DFT results

Compound  Space group  Functional  Remark  Result  observed
orthorhombic Se  Cmme  HSE06+D3  -  D_calc 4.176 g/cm^3; mean nearest-neighbor separation 2.145 Å; length of lattice vector a 4.185 Å; cell length b 10.53 Å; length of lattice vector c 5.701 Å; mean first-shell distance at the Se site 2.145 Å  Se (gray, hexagonal, P3121): density = 4.809 g/cm³
cubic Ni3Si  Fm-3m  r2SCAN  -  D_calc 8.091 g/cm^3; mean nearest-neighbor separation 2.387 Å; length of lattice vector a 5.514 Å; average distance from the Ni site to its 8 nearest neighbors 2.387 Å  Ni3Si (Pm-3m): density = 7.87 g/cm³
tetragonal InAuSn  I4/mmm  r2SCAN  -  D_calc 10.23 g/cm^3; mean nearest-neighbor separation 2.845 Å; length of lattice vector a 4.159 Å; length of lattice vector c 16.16 Å; average distance from the In site to its 12 nearest neighbors 3.224 Å  -
trigonal CsTaTeO6  P312  r2SCAN  -  D_calc 5.414 g/cm^3; mean nearest-neighbor separation 2.072 Å; length of lattice vector a 5.316 Å; length of lattice vector c 6.734 Å; average distance from the Ta site to its 6 nearest neighbors 1.998 Å  -
orthorhombic ZnCdSSe  Pmc21  r2SCAN  -  D_calc 5.006 g/cm^3; mean nearest-neighbor separation 2.418 Å; length of lattice vector a 4.072 Å; cell length b 7.093 Å; length of lattice vector c 6.634 Å; average distance from Zn to its 4 nearest neighbors 2.403 Å  -
cubic Cs3NaS  Pm-3m  HSE06  -  D_calc 2.339 g/cm^3; mean nearest-neighbor separation 3.711 Å; length of lattice vector a 6.855 Å; average distance from the S site to its 6 nearest neighbors 3.427 Å  -
monoclinic K2BaSrI6  C2/m  r2SCAN  -  D_calc 3.815 g/cm^3; mean nearest-neighbor separation 3.380 Å; length of lattice vector a 15.65 Å; cell length b 4.827 Å; length of lattice vector c 12.28 Å; angle between the a and c axes of the conventional cell 92.89 degrees  -
Ba2IrPtO6  Fm-3m  r2SCAN  not the ground state  D_calc 9.234 g/cm^3; mean nearest-neighbor separation 2.180 Å  -
hexagonal LuZr3  P-6m2  r2SCAN  -  D_calc 7.580 g/cm^3; mean nearest-neighbor separation 3.193 Å; length of lattice vector a 3.304 Å; length of lattice vector c 10.40 Å; average distance from the Lu site to its 12 nearest neighbors 3.296 Å  -
MoSnO4  P213  r2SCAN  -  D_calc 4.698 g/cm^3; mean nearest-neighbor separation 1.832 Å; length of lattice vector a 7.331 Å; average distance from the Mo site to its 4 nearest neighbors 1.768 Å  a = 7.263 Å (powder XRD)
tetragonal Ti4Al3  I4/mmm  r2SCAN  -  D_calc 3.932 g/cm^3; mean nearest-neighbor separation 2.808 Å; length of lattice vector a 2.808 Å; length of lattice vector c 29.18 Å; average distance from the Ti site to its 9 nearest neighbors 2.847 Å  -
Ti3Sn  Pmmn  r2SCAN  -  D_calc 6.101 g/cm^3; mean nearest-neighbor separation 2.838 Å; length of lattice vector a 4.754 Å; cell length b 5.709 Å; length of lattice vector c 5.261 Å; average distance from the Sn site to its 12 nearest neighbors 2.938 Å  Ti3Sn (P63/mmc): density = 6 g/cm³
hexagonal Y3CuPbS7  P63  HSE06  -  D_calc 4.877 g/cm^3; mean nearest-neighbor separation 2.454 Å; length of lattice vector a 9.727 Å; length of lattice vector c 6.333 Å; average distance from the Pb site to its 4 nearest neighbors 2.477 Å  -
orthorhombic MgMn2Au2Sn  Imm2  r2SCAN  not the ground state  D_calc 9.396 g/cm^3; mean nearest-neighbor separation 2.779 Å; length of lattice vector a 5.451 Å; cell length b 5.686 Å; length of lattice vector c 7.377 Å; average distance from Mn to its 6 nearest neighbors 2.746 Å  -
tetragonal LaMo2C2  I4/mmm  r2SCAN  -  D_calc 7.766 g/cm^3; mean nearest-neighbor separation 2.387 Å; average distance from Mo to its 4 nearest neighbors 2.231 Å  -
monoclinic MgPbP2O8  C2/m  r2SCAN  -  D_calc 4.896 g/cm^3; mean nearest-neighbor separation 1.617 Å; length of lattice vector a 8.017 Å; cell length b 5.330 Å; length of lattice vector c 6.691 Å; angle between the a and c axes of the conventional cell 90.53 degrees  -
Ti2Pt2GePb  R3m  r2SCAN  -  D_calc 11.07 g/cm^3; mean nearest-neighbor separation 2.578 Å; length of lattice vector a 4.305 Å; length of lattice vector c 21.48 Å; average distance from the Pb site to its 4 nearest neighbors 2.722 Å  -
trigonal AgRhS2  P3m1  HSE06  -  D_calc 6.296 g/cm^3; mean nearest-neighbor separation 2.379 Å; length of lattice vector a 3.509 Å; length of lattice vector c 6.800 Å; min. NN distance for Rh 2.340 Å  -
hexagonal MgCdSSe  P63mc  HSE06  -  D_calc 3.985 g/cm^3; mean nearest-neighbor separation 2.536 Å; length of lattice vector a 4.172 Å; length of lattice vector c 13.70 Å; average distance from the Mg site to its 4 nearest neighbors 2.526 Å  -
orthorhombic AgSn2  Pnnm  PBEsol  -  D_calc 7.696 g/cm^3; mean nearest-neighbor separation 2.727 Å; length of lattice vector a 4.633 Å; cell length b 7.343 Å; length of lattice vector c 4.379 Å; average distance from the Ag site to its 6 nearest neighbors 2.782 Å  -
tetragonal ZnTlInSnP4  I-4  HSE06  -  D_calc 5.297 g/cm^3; mean nearest-neighbor separation 2.469 Å; length of lattice vector a 5.810 Å; length of lattice vector c 11.65 Å; average distance from In to its 4 nearest neighbors 2.545 Å; average distance from Tl to its 4 nearest neighbors 2.589 Å  -
trigonal Fe2Zn2Ge  P-3m1  r2SCAN  -  D_calc 7.121 g/cm^3; mean nearest-neighbor separation 2.442 Å; length of lattice vector a 4.096 Å; length of lattice vector c 5.056 Å; average distance from the Fe site to its 11 nearest neighbors 2.581 Å  -
monoclinic KNaZr2O6  Cm  r2SCAN  -  D_calc 4.011 g/cm^3; mean nearest-neighbor separation 2.019 Å; length of lattice vector a 11.15 Å; cell length b 4.068 Å; length of lattice vector c 7.106 Å; angle between the a and c axes of the conventional cell 119.0 degrees  -
CuZnCl3  Cmc21  rVV10  -  D_calc 3.516 g/cm^3; mean nearest-neighbor separation 2.295 Å; length of lattice vector a 3.679 Å; cell length b 19.75 Å; length of lattice vector c 6.117 Å; average distance from the Cu site to its 5 nearest neighbors 2.550 Å  -
GaAlB2Sb4  Amm2  r2SCAN  -  D_calc 5.377 g/cm^3; mean nearest-neighbor separation 2.422 Å; length of lattice vector a 3.998 Å; cell length b 7.995 Å; length of lattice vector c 11.70 Å; average distance from the Sb site to its 4 nearest neighbors 2.482 Å  -
Hg2Zn2Se3Te  C2  PBEsol  -  D_calc 6.978 g/cm^3; mean nearest-neighbor separation 2.520 Å; length of lattice vector a 13.24 Å; cell length b 5.998 Å; length of lattice vector c 6.005 Å; angle between the a and c axes of the conventional cell 116.5 degrees  -
rhombohedral K2TlAsI6  R3  r2SCAN  -  D_calc 4.187 g/cm^3; mean nearest-neighbor separation 3.070 Å; length of lattice vector a 8.502 Å; length of lattice vector c 21.27 Å; mean first-shell distance at the I site 2.893 Å  -
CsTlTeSe4  Cm  r2SCAN  -  D_calc 5.468 g/cm^3; mean nearest-neighbor separation 2.736 Å; length of lattice vector a 11.21 Å; cell length b 9.037 Å; length of lattice vector c 5.213 Å; angle between the a and c axes of the conventional cell 116.1 degrees  -
orthorhombic Ga5N3O3  Pmm2  r2SCAN  -  D_calc 5.373 g/cm^3; mean nearest-neighbor separation 1.866 Å; length of lattice vector a 3.161 Å; cell length b 9.536 Å; length of lattice vector c 4.497 Å; average distance from Ga to its 4 nearest neighbors 1.911 Å  -
monoclinic Ta2Ru2IrCo3  C2/m  r2SCAN  -  D_calc 14.53 g/cm^3; mean nearest-neighbor separation 2.645 Å; length of lattice vector a 9.132 Å; cell length b 5.344 Å; length of lattice vector c 5.321 Å; angle between the a and c axes of the conventional cell 124.8 degrees  -
OsPdSb  F-43m  r2SCAN  -  D_calc 12.43 g/cm^3; mean nearest-neighbor separation 2.628 Å; length of lattice vector a 6.069 Å; average distance from the Sb site to its 8 nearest neighbors 2.628 Å  -
triclinic Rb2AsPS4  P1  HSE06  -  D_calc 2.588 g/cm^3; mean nearest-neighbor separation 2.390 Å; length of lattice vector a 6.129 Å; cell length b 6.697 Å; length of lattice vector c 7.275 Å; average distance from As to its 3 nearest neighbors 2.280 Å  -